DFT results

Experiment gives unstrained N4 Si3 (amorphous) a band gap of 5.0 eV (298 K). Calculations on cubic N4 Si3 (space group Fd3̄m) (cell parameters taken from Ge₃N₄) with DFT-PBEsol yield a theoretical band gap of 2.62 eV.

With PET-OMat-S (machine-learned potential), we obtain for tetragonal Cu6 Ga1 Pt1 (space group P4/mmm) a bulk modulus B of 147 GPa.

Calculations on Ru4CoNiAl6 (space group Cmmm) (+2% biaxial strain in the (001) plane) with MACE-MPA-0 (machine-learned potential) yield an energy difference ΔE with respect to the unstrained lattice of 11.01 meV per atom and a mean in-plane stress σ∥ (positive = tensile) of 6.593 GPa.

Experimentally, unstrained ZrO2 (tetragonal, P42/nmc) has a band gap of 5.8 eV. Calculations on t-ZrO₂ ([100] axis strained uniaxially by +1%) with HSE06@PBE yield a theoretical band gap of 6.05 eV.

Calculations on In2Ag3Ge2 (space group C2/m) with DFT-r2SCAN yield a DOS within ~0.2 eV of EF of 0.368 states/eV per atom.

Calculations on monoclinic Ga4 S1 Se1 Te2 (space group Cm) with DFT-PBEsol yield a reciprocal of the direction-averaged inverse hole effective mass of 0.236 mₑ.

With DFT-PBEsol, we obtain for SnSiO4 (space group P2) (-1% uniaxial strain along [010]) an energy difference ΔE with respect to the unstrained lattice of 0.266 meV per atom and a uniaxial stress (tension positive) of -0.312 GPa.

Calculations on Ga2NP (space group R3m) (on the lattice of Al2NP) with DFT-PBEsol (remark: doubtful: the result may have an error that comes from the set-up or the analysis) yield a mean first-shell distance at the Ga site of 2.033 angstrom.

Calculations on rhombohedral ordered Al₀.₂Ga₀.₈As (space group R3m) with DFT-PBE yield a heat of formation of -0.38 eV per atom.

With PBE+D3(BJ), we obtain for monoclinic Al3 S1 Se2 (space group Cm) a mass density of 3.193 g/cm³, a mean NN distance of 2.381 angstrom, a unit-cell parameter a of 16.25 angstrom, a b of 3.670 angstrom, a unit-cell parameter c of 11.75 angstrom and a β (conventional cell) of 126.5 °.

Calculations on tetragonal Ba3 Fe2 O5 S1 (space group P4/mmm) with DFT-PBEsol yield a heat of formation of -2.01 eV per atom.

Calculations on trigonal Ag2 Al1 Co1 (space group P3m1) (P = 10 GPa) with DFT (LDA) yield a DOS within ~0.2 eV of EF of 0.605 states/eV per atom, a mean carrier speed at the Fermi energy of 4.092 10⁵ m/s, a spin polarisation of the electronic states near the Fermi level of -33.24 % and a maximum spin magnetic moment on a single atom of 0.965 μ_B.

With DFT-r2SCAN, we obtain for orthorhombic Al1 O3 Y1 (space group Imma) (cell parameters taken from LaAlO₃) a mean NN distance of 2.007 angstrom and an average Y-site bond length (12 nearest neighbors) of 2.697 angstrom.

Experiment gives CsPbI3 (Pnma) a volume of 47.46 Å³/atom (295 K, diffraction). With SevenNet-0+D3(BJ) (machine-learned potential), we obtain for alpha-CsPbI₃ a volume per atom of 50.0 Å³/atom.

With DFT-r2SCAN, we obtain for monoclinic Ag2 O5 Si2 (space group P2) (remark: doubtful) a reciprocal of the direction-averaged inverse hole effective mass of 3.385 mₑ.

With r²SCAN+D3(BJ), we obtain for rhombohedral Li1 O3 P1 (space group R3m) a reciprocal of the direction-averaged inverse hole effective mass of 2.221 mₑ.